When PtSi (Pnma) is measured, the work function is 5.4 eV (300 K).
Task: estimate the rev-vdW-DF2 result for orthorhombic PtSi (001) in Pnma, no. 62 (8.9 Å thin film).
Answer: work function Φ 4.90 eV

Q: What does optB88-vdW give for a 2D sheet of Ge$_{4}$H (bromine replacing the outermost hydrogen) (remark: doubtful)?
A: The work function Φ is 5.57 eV.

When K (Im-3m) is measured, the work function is 2.3 eV.
Q: What does r2SCAN+rVV10 give for bcc K (001) (10.4 Å thin film)?
A: The work function Φ is 2.31 eV.

Q: What does r2SCAN give for Al$_{3}$CoTaTi (010) in Amm2, no. 38 (7.3 Å thin film)?
A: The work function Φ is 4.22 eV.

Task: estimate the PBE result for the (11-20) surface of Mo3CrN4 in P-6m2 (5.6 Å film) (remark: doubtful).
Answer: work function Φ 4.22 eV

Task: estimate the PBEsol result for Hf$_{5}$Sr (110) in P2/m, no. 10 (5.6 Å thin film).
Answer: work function Φ 2.68 eV

Q: What does PBEsol give for GaNi$_{2}$Mg (110) in Fm$\bar{3}$m, no. 225 (6.2 Å thin film)?
A: The work function Φ is 4.37 eV.

Q: What does PBEsol give for Nb$_{2}$CTe (100) in Imm2, no. 44 (9.6 Å thin film)?
A: The work function Φ is 4.27 eV.

Task: estimate the PBEsol result for Ga$_{3}$Pt$_{2}$ (0001) in P$\bar{3}$m1, no. 164 (15.6 Å thin film).
Answer: work function Φ 4.39 eV

Task: estimate the RPBE result for MoNb (110) in Pm$\bar{3}$m, no. 221 (13.7 Å thin film).
Answer: work function Φ 3.99 eV

Q: What does LDA give for a 2D sheet of TaHfSe$_{4}$?
A: The work function Φ is 5.11 eV.

Q: What does PBE give for Sn$_{2}$Na (100) in Fmmm, no. 69 (9.3 Å thin film)?
A: The work function Φ is 3.40 eV.

Q: What does PBE give for IrLaSi$_{3}$ (100) in I4mm, no. 107 (8.5 Å thin film)?
A: The work function Φ is 4.03 eV.

Q: What does PBEsol give for the (001) surface of rock-salt YBi in Fm-3m (12.5 Å film)?
A: The work function Φ is 4.09 eV.

Task: estimate the PBE result for trirutile Fe$_{2}$TeO$_{6}$ (001) (4.5 Å thin film) (remark: not the ground state).
Answer: work function Φ 5.68 eV

Q: What does r2SCAN give for the (11-20) surface of HfTaC2 in R-3m (8.0 Å film)?
A: The work function Φ is 3.62 eV.

Q: What does HSE06 give for a 2D sheet of Fe$_{2}$AsCl (remark: doubtful: this k-mesh is coarse for a metal)?
A: The work function Φ is 5.20 eV.

Experiment gives Hg (solid, R-3m) a work function of 4.43 eV (polycrystal, 173 K).
Task: estimate the HSE03 result for Hg (11$\bar{2}$0) in P6$_{3}$/mmc, no. 194 (21.1 Å thin film).
Answer: work function Φ 4.77 eV

Q: What does rev-vdW-DF2 give for PdPtW (100) in Imm2, no. 44 (5.5 Å thin film)?
A: The work function Φ is 5.17 eV.

Experiment gives CaB6 (Pm-3m) a work function of 2.86 eV (thermionic emitter).
Q: What does PBEsol give for CaB$_{6}$ (110) in Pm$\bar{3}$m, no. 221 (14.6 Å thin film)?
A: The work function Φ is 5.13 eV.

Experimentally, EuTe (Fm-3m) has a work function of 3.6 eV.
Q: What does PBEsol give for EuTe (001) in Fm$\bar{3}$m, no. 225 (12.7 Å thin film)?
A: The work function Φ is 3.11 eV.

Q: What does LDA give for a (001) slab of TaC (about 13 Å thick, with molybdenum in place of the outermost tantalum)?
A: The work function Φ is 4.72 eV.

Task: estimate the PBEsol result for a phosphorus-on-sulfur substitution (site 1 of 3) in a sheet of Ge$_{2}$S$_{3}$Se (5.56% P substitution) (remark: doubtful).
Answer: work function Φ 5.80 eV

Task: estimate the PBEsol result for MnNb$_{2}$ (0001) in P$\bar{3}$m1, no. 164 (8.5 Å thin film) (remark: doubtful).
Answer: work function Φ 3.20 eV

Q: What does LDA give for Al$_{5}$Cu$_{2}$ (010) in P$\bar{1}$, no. 2 (17.0 Å thin film)?
A: The work function Φ is 4.36 eV.

In experiments on Pt (Fm-3m), the work function is 5.3 eV (electrode metal).
Task: estimate the PBEsol result for Pt (001) (4.0 Å thin film).
Answer: work function Φ 5.85 eV

Q: What does PBEsol give for CdH$_{2}$ (111) in Fm$\bar{3}$m, no. 225 (11.7 Å thin film) (remark: doubtful: the cells may differ in a second way, such as a distortion that only some of them made, so their differences needn't come from the stated change)?
A: The work function Φ is 4.18 eV.

Q: What does PBE give for a neutral sulfur monovacancy (next to 1 Hf and 2 Ti) in a sheet of TiZrHf$_{2}$S$_{8}$ (36-atom host supercell)?
A: The work function Φ is 5.09 eV.

Measurements on GaSb (F-43m) find a work function of 4 eV (single crystal, (100) face, p-type).
Task: estimate the RPBE+D3 result for GaSb (100) in I$\bar{4}$m2, no. 119 (13.9 Å thin film).
Answer: work function Φ 3.99 eV

Task: estimate the PBEsol result for the (101) surface of Th2Cu in I4/mcm (6.7 Å film).
Answer: work function Φ 3.30 eV

Q: What does r2SCAN+SOC give for Zr$_{3}$C$_{2}$N (10$\bar{1}$0) in P6$_{3}$22, no. 182 (4.9 Å thin film)?
A: The work function Φ is 3.18 eV.

Q: What does LDA give for a 2D sheet of NbSSe in R3m, no. 160 (1-layer-thick film) (remark: doubtful)?
A: The work function Φ is 6.04 eV.